Simulation summary

- TiMoS2Te2 (P-6m2), lattice parameters set to ZrMoS2Te2 values: PBEsol+DMFT calculated bandgap energy 0.00 eV
- LiS2 (Pa-3): WC calculated bandgap energy 0.00 eV
- SnGePb6 (Pmm2), under 0.5 GPa: PBEsol calculated bandgap energy 0.00 eV
- C17H10FN3O2 (P-1), under 4.5 GPa: HSE06+D3(BJ) (remark: doubtful: the cell isn't fully relaxed) calculated bandgap energy 3.02 eV
- Co7Ge (Pmm2): r2SCAN calculated bandgap energy 0.00 eV
- NbW2MoS8 (Pmm2), +3.6% shear, axes [001] and [100]: HSE06+D3(BJ) calculated bandgap energy 0.00 eV
- TaRu2Co (Pmm2): LDA calculated bandgap energy 0.00 eV
- Rb2AuRhF6 (Fm-3m), lattice parameters set to Rb2AgRhF6 values: SCAN calculated bandgap energy 1.16 eV
- MoCu3S4 (P-43m), lattice parameters set to MoCu3Se4 values: LDA calculated bandgap energy 0.00 eV
- C28H16N2 (C2/c), under 6 GPa: DD-RSH-CAM calculated bandgap energy 2.64 eV
- Mg2Hg2ZnTe5 (I-4m2), +1% biaxial strain in the (001) plane: HSE06 calculated bandgap energy 1.29 eV
- Hg5SeTe4 (I-4m2): LDA calculated bandgap energy 0.00 eV
- Ti2W2Cu3 (P3m1), lattice parameters set to Ta2Ti2Cu3 values: HSE06 calculated bandgap energy 0.00 eV
- Ag2ZnAl2S5 (Cm): r2SCAN calculated bandgap energy 1.73 eV
- CaYPTe (R3m): HSE12 calculated bandgap energy 1.26 eV
- MoAl5 (P6322): r²SCAN-L calculated bandgap energy 0.00 eV
- Ca3GeO (Imma), ε_[010] = +2.25%, uniaxial: LDA calculated bandgap energy 0.00 eV; vs measured: unstrained Ca3GeO (Imma): band gap 0.8 eV (powder, diffuse reflectance)
- RbAgSiF6 (P312): rMS-RPBEl calculated bandgap energy 3.81 eV
- SnGe (P63mc): r2SCAN calculated bandgap energy 0.00 eV
- W2TiSe6 (P-6m2): HISS calculated bandgap energy 0.22 eV
- V2Co3 (Cmcm): r2SCAN calculated bandgap energy 0.00 eV
- SrCrF6 (R-3m): PBEsol+DMFT calculated bandgap energy 0.72 eV
- B2 CoFe (Pm-3m): rVV10 calculated bandgap energy 0.00 eV; vs measured: CoFe (phase not stated): band gap 0 eV (metallic, no gap)
- CsPdO6Br (P312): HLE17 calculated bandgap energy 1.78 eV